Sc2Se3 (scandium selenide) in C2/c
functional: DFT-r2SCAN
remark: without LO-TO splitting
top optical phonon: 310 cm⁻¹

TiSnPtS6 in P3m1
functional: CAM-B3LYP
calculated band gap: 3.52 eV

chalcopyrite CuInSe2 in I-42d, +0.8% biaxial strain in the (110) plane
functional: DFT-r2SCAN
remark: without LO-TO splitting
top optical phonon: 208 cm⁻¹
observed: unstrained CuInSe2 (I-42d): highest zone-centre phonon = 212 cm⁻¹ (unpolarised far-infrared reflectivity)

Sr2Ru4Si2AsP in Amm2, -3% axial strain in the [010] direction
functional: r²SCAN+D3(BJ)
density of states within about 0.2 eV of the Fermi level: 0.446 states/eV per atom
uniaxial stress, positive in tension: -8.032 GPa

Li3O in P-31m, on the lattice of Ag3O
functional: DFT-r2SCAN
calculated band gap: 0.00 eV

WMoVC3 (tungsten molybdenum vanadium carbide) in P-6
functional: revTPSS
remark: doubtful: it includes the strain energy of another functional's geometry
energy of formation: -0.23 eV per atom

MoB3 in R-3m, +2.4% biaxial strain in the (0001) plane
functional: LDA (VWN)
calculated band gap: 0.00 eV

Ti2As (titanium arsenide) in P-62m
functional: DFT-HSE06
remark: doubtful: the average over energy may be far from the value at the Fermi level itself, and can even change the other way
density of states within about 0.2 eV of the Fermi level: 0.649 states/eV per atom